First-principles data

| Crystal | Space group | System | Theory | Computed band gap [eV] | experiment |
|---|---|---|---|---|---|
| YPd2Ge2 | I4/mmm | - | vdW-DF-C09 | 0.00 | - |
| B3 Ca5 F1 O9 | Cm | - | EV93 | 5.09 | - |
| titanite-type CaGe2O5 | C2/c | +2% biaxial strain in the (001) plane, other dimensions held | HSE06 | 4.27 | - |
| Y3Sc2GaN6 | C2/m | - | r²SCAN | 0.88 | - |
| Cd3 Hg1 Se1 Te3 | R3m | - | HSE06 | 0.50 | - |
| BaBiO2I | I4mm | +6.75% shear strain between [100] and [001] | HSE06 | 2.95 | - |
| Ba1 Mg2 O3 | Immm | at 8 GPa | r²SCAN | 3.73 | - |
| 2H-MoTe2 | P63/mmc | +1% uniaxial strain along [0001] | r²SCAN+rVV10+SOC | 0.90 | unstrained MoTe2 (P63/mmc): band gap 1.0 eV (single crystal, resistivity versus temperature) |
| Si2 Y1 Zn2 | C2/m | - | HSE03 | 0.00 | - |
| Ag1 Cu1 Ge1 Hg1 Se4 | I-4 | - | WC | 0.00 | - |
| BaO2 | Pa-3 | - | HSE06 | 4.41 | - |
| KNaCdS2 | P2/c | - | DSH+SOC | 3.92 | - |
| ordered Si1.5Ge1.5N4 | R-3m | - | HSE12s+SOC | 4.17 | - |
| Cr3Si | Pm-3n | -3.6% biaxial strain in the (001) plane | optB88-vdW | 0.00 | unstrained Cr3Si (A15, Pm-3n): band gap 0 eV (metallic, no gap) |
| Ag1 S1 Sb1 | C2/m | at 3 GPa | HSEsol | 0.41 | - |
| Ir2 Na1 | Fd-3m | on the lattice of NaPt2 | r²SCAN | 0.00 | - |
| AsOBr | P4/nmm | - | vdW-DF-cx | 1.37 | - |
| double perovskite strontium aluminum tantalate | Fm-3m | - | DSH | 6.31 | - |
| CuScS2 | I-42d | +1.12% shear strain between [001] and [110] | HSE06 | 2.19 | unstrained CuScS2 (P3m1): band gap 2.05 eV (powder, diffuse reflection spectroscopy) |
| Ca1 P1 Rh1 | P63/mmc | - | revTPSS | 0.00 | - |
| Ba2 La1 O6 Ta1 | C2/m | - | PBEsol | 3.59 | - |
| nickel diphosphide | Pnnm | - | HSE06 | 0.00 | NiP2 (C2/c): band gap 0.73 eV (optical absorption edge at room temperature) |
| Al1 Ru1 Ta1 | Cmcm | - | HSE06 | 0.00 | - |
| B5 N4 P1 | I-4 | +2.4% uniaxial strain along [001], other dimensions held | SOGGA11-X | 6.07 | - |